DFT results

| Compound | Space group | Case | Functional | Remark | Result | lab value |
|---|---|---|---|---|---|---|
| YScPdPt | Amm2 | in the YScPdCu lattice | DFT-LDA | - | density of electronic states g(E) within roughly 0.2 eV on either side of the Fermi level 0.720 states/eV per atom; average Fermi velocity 4.068 10⁵ m/s | - |
| Pt2Au3 | R-3m | - | OFR2 | - | atomic volume 16 Å3/atom | - |
| BeCdHgSe3 | Cm | - | r2SCAN meta-GGA | without LO-TO splitting | ω_max(Γ) 479 1/cm | - |
| herzenbergite (SnS) | - | under 1.5 GPa pressure | r2SCAN+rVV10 | - | calculated min. direct gap 1.060 eV | SnS (orthorhombic alpha, Pnma) at ambient pressure: smallest direct gap = 1.5 eV |
| CoSb3 | Im-3 | at 1 GPa | DD-RSH-CAM | - | calculated min. direct gap 1.089 eV | CoSb3 (skutterudite, Im-3) at ambient pressure: band gap = 0.03 eV (ultraviolet photoemission spectroscopy) |
| MgCd4O5 | I-4 | - | HSE06 hybrid DFT | without LO-TO splitting | ω_max(Γ) 508 1/cm | - |
| Ca3InO | Pm-3m | - | r2SCAN meta-GGA | - | density of electronic states g(E) within roughly 0.2 eV on either side of the Fermi level 0.631 states/eV per atom; ħω_p (directional average) 3.846 eV; ρ0λ averaged over transport directions 15.64 10⁻¹⁶ Ω m² | - |
| SiGe | P3m1 | - | r2SCAN meta-GGA | without LO-TO splitting | ω_max(Γ) 470 1/cm | Si0.5Ge0.5 (diamond-type random alloy, Fd-3m): highest zone-centre phonon = 490 cm⁻¹ (film, 300 K, Raman scattering) |